- non-crystalline SiO2 with 4.1 surface OH groups per square nanometer, triethylaluminium adsorbed, supercell area of 1.45 nm²: transition-state theory on optB88-vdW//r²SCAN+rVV10 (remark: not checked against measurements; one patch of a glass that a learned potential made; the slab has a lower form) activation energy for molecular desorption from the Arrhenius equation at 250 °C 1.14 eV, 150 °C rate constant for desorption as the intact molecule, as log10(k/s⁻¹) 6.2, 250 °C rate constant for desorption as the intact molecule, as log10(k/s⁻¹) 8.8, 350 °C rate constant for desorption as the intact molecule, as log10(k/s⁻¹) 10.6, 450 °C rate constant for desorption as the intact molecule, as log10(k/s⁻¹) 11.8
- acid dissociation [Ru(OH)(H2O)5]²⁺ ⇌ [Ru(OH)2(H2O)4]⁺ + H⁺ in water: PBE0-D3(BJ)/SMD//B3LYP-D4 with 12 explicit outer waters (remark: the same calculation in ωB97M-V/SMD missed its lab check; the method's mean absolute error on like measurements is 2.2 log units) acid dissociation constant (pKa) at 25 °C 2.6
- gaseous WOI⁺, triplet, cation of: iodooxotungsten: ωB97X-D3(BJ) ZPE 0.099 eV
- non-crystalline InGaZnO4 carrying 6.9 OH per nm² of surface, surface O atom (bonded to Ga, and to Si of the adsorbate; 0.5 Å above the adsorbate-free surface's top heavy atom) beside the adsorbed product of the step O-Si(SiCl3)Cl2* + H2O → O-Si(SiCl3)Cl(OH)* + HCl (earlier: Si2Cl6 binds at O-H and loses Cl as HCl; SiCl3 = trichlorosilyl), adsorbate coverage of 0.86 per nm²: r²SCAN on r²SCAN+rVV10 geometries (remark: one small patch, and a learned potential made the glass; the surface is metastable, as it has a lower form; the product may have lower forms) atoms-in-molecules (AIM) charge on O in the ground state -1.47 e, net Bader charge of the core-ionized oxygen atom, core-hole charge included -0.84 e
- Al(CH3CH(CH2)CH3)3F on Al-terminated γ-TiAl(110): rev-vdW-DF2 Bader charge on the adsorbate (net) -1.05 e, work-function difference between the surface with and without the adsorbate, one adsorbate per 1.83 nm² 0.22 eV, highest-frequency harmonic mode of the adsorbate 3001 cm-1
- reaction Mo((CH3)3CN)2(N(CH3)2)2* → Mo((CH3)3CN)2(N(CH3)2)* + N(CH3)2* on Si-terminated tetragonal MoSi2(112) precovered with 15.7 Si per nm², A = 1.65 nm²: rev-vdW-DF2 (remark: this method missed its lab check on clean surfaces' barriers; the surface itself rearranges; the layer rearranges into a lower form than its reference; the search may have missed a lower arrangement of the layer; the layer is metastable) activation energy from the adsorbed reactant 0.28 eV, energy of the activated complex relative to the reactant in the gas phase -2.49 eV
- wurtzite AlN, selenium-for-nitrogen substitution (Se_N): r²SCAN (remark: this charge state isn't settled) Se–Al nearest-neighbour bond length for charge -1 2.26 Å, selenium displacement from the lattice site in the -1 charge state 0.13 Å
- the gas-phase dissociation PbCl4 → PbCl3 + Cl: ωB97M-V//ωB97X-D3(BJ) (remark: not checked against measurements) D_0 2.59 eV
- gaseous Mo(allyl)3, name: tris(allyl)molybdenum: ωB97X-D3(BJ) ZPE 5.784 eV
- bare (110) face of tungsten, reaction Ru(acac)2(CO)2 → Ru(acac)(CO)2* + acac* (Ru(acac)2(CO)2 = bis(acetylacetonato)dicarbonylruthenium), A = 1.48 nm², P = 10 Pa: transition-state theory on optB88-vdW//r²SCAN+rVV10 (remark: r2SCAN+rVV10 missed its lab check on sticking probabilities; crowded by its periodic images; the adsorbed molecule has a nearly broken bond; the saddle covers only part of the step) lg(k/s⁻¹) for the reaction starting from the adsorbed state, 250 °C 12.7, log10 of the one-way (forward) rate per site in s⁻¹ at 250 °C, with no reverse reaction 4.1
- hexagonal ReB2 (P63/mmc): r²SCAN unit-cell parameter a 2.9027 Å, lattice parameter c 7.460 Å; vs lab value: a = 2.899, c = 7.475 Å (powder, 300 K, X-ray diffraction)
- amorphous In-Zn oxide (In:Zn = 1:3), interstitial H (charge 0; with a neutral H atom or a hole on O): HSE06 on r²SCAN geometries (remark: not checked against measurements; a learned potential made the glass; such forms are almost never the stable ones; some sites aren't minima in HSE06; most sites ionize in HSE06) site-averaged root-mean-square width of the overall ESR hyperfine envelope from In, Ga and H nuclei (11 sites) 17.2 mT, σ of the entire EPR pattern (In, Ga and H hfs), min of 11 sites 11.1 mT, maximum standard deviation of the full EPR spectrum due to In, Ga and H hyperfine coupling among 11 sites 23.1 mT, SD (1σ) of the rms width of the whole EPR hyperfine pattern (In, Ga and H nuclei, 11 sites) 3.3 mT
- C2H6 adsorbate on the (110) face of fluorinated rutile TiO2, 5.2 terminal F/nm² and 5.2 bridging F/nm², molecularly adsorbed at 0.87 per nm²: HSE06-D3//r²SCAN+rVV10 (remark: not checked against measurements; depends on the slab's thickness; the surface is metastable, as it has a lower form) adsorption energy (negative if bound) -0.25 eV
- two-atom system of uncharged B and Cu in free space, lowest electronic state found, relative to the separated-atom limit: scalar-relativistic ωB97M-V (remark: not checked against measurements) potential energy of interaction with the atoms 0.35 Å apart 817.5 eV, potential energy of interaction with the atoms 0.4 Å apart 587.5 eV, potential energy of interaction with the atoms 0.45 Å apart 429.9 eV, potential energy of interaction with the atoms 0.5 Å apart 315.7 eV, potential energy of interaction with the atoms 0.6 Å apart 170.1 eV, potential energy of interaction with the atoms 0.7 Å apart 93.14 eV
- CuInP2S6-type monolayer of CuInP2Se6, in a form with no polar shift, on the polar form's lattice: LDA (remark: not checked against measurements) total-energy difference E_tot − E_tot(polar) 50.81 meV per 10-atom cell
- gas-phase dissociation InH(NMe3) → InH + NMe3: CCSD(T)//ωB97X-D3(BJ) (remark: not checked against measurements) D_0 0.56 eV
- (0001) face of β-Si3N4 (6.0 NH2 + 6.0 NH per nm²) after adsorption of 2.7 HF per nm², cell area 1.50 nm²: RPBE//r²SCAN+rVV10 surface-modification-induced change in vacuum level relative to the electrostatic potential at the slab center 0.50 eV
- amorphous mixed oxide of indium, gallium and zinc in the atomic proportions 3:1:1, In atom (neighbours O at 2.02, 2.05, 2.09 and 2.14 Å; nearest metal In at 3.14 Å; 2.15 Å from the defect) at an O vacancy (charge +1; the missing O was bonded to 4 In; nearest metals In at 2.2 Å, In at 2.2 Å, In at 2.3 Å, In at 2.3 Å and Ga at 3.8 Å): HSE06 on r²SCAN geometries (remark: a learned potential made the glass; it may ionize in a larger cell; this form is never the stable one in HSE06) s-channel spin population in the atom's projector augmented-wave sphere 0.004 electrons, p-orbital spin population in the atom's PAW sphere 0.002 electrons, net spin of d character in the atom's projector augmented-wave sphere 0.003 electrons
- In4 Pd1 Sr1 (Cmcm), r²SCAN meta-GGA geometry, axes labelled b, c, a from longest to shortest: r²SCAN + Boltzmann transport with a constant mean free path (remark: not checked against measurements) three-axis-averaged transverse orbital Δρ/ρ(0) at Bℓ = 100 T nm (ℓ the mean free path) 3.8 %, three-axis-averaged transverse orbital Δρ/ρ(0) at Bℓ = 1000 T nm (ℓ the mean free path) 72 %, longitudinal orbital magnetoresistance Δρ/ρ at Bℓ = 100 T nm, averaged over three axes 1.5 %, longitudinal orbital magnetoresistance Δρ/ρ at Bℓ = 1000 T nm, averaged over three axes 22 %
- initially bare Ru(0001), after adsorbing 4.0 F per nm², reaction F(g) → F(surface), 0.76 nm² cell: RPBE//r²SCAN+rVV10 (remark: r2SCAN+rVV10 missed its lab check) average ΔE of reaction over the coverage range from zero to the present coverage -3.71 eV
- the gas-phase reaction GeH3Me → GeH2 + CH4: transition-state theory on r²SCAN-D4//PBE0-D3(BJ) (remark: not checked against measurements) log10 k∞ (s⁻¹) at 200 °C -12.1, log10 k∞ (s⁻¹) at 300 °C -7.5, log10 k∞ (s⁻¹) at 400 °C -4.3
- third intermediate in the aqueous cleavage of the Si-N bond of Si(OH)3-NHSiH3 (a cluster model of silicon nitride) by water (helped by NH3), 3 further explicit waters, etchant at 1 mol/L, associative path; at this point: adduct: B3LYP-D4/C-PCM distance between the central Si and the leaving N 2.046 Å
- cyclo-[CH(Si)CHCHCHCH] on Si-terminated TaSi2(10-12): optB88-vdW//rev-vdW-DF2 (remark: the same calculation in rev-vdW-DF2 missed its lab check) ΔEf (vs. SiH4(g), CH4(g), H2(g)) 4.68 eV
- 3C-SiC (F-43m), Mo on C's site: G₀W₀@r²SCAN + r²SCAN relaxation energies (remark: less sure for a partly filled d or f shell; not converged with the cell's size; not checked against measurements) charge-state transition level (+1/+2) referenced to the VBM 1.31 eV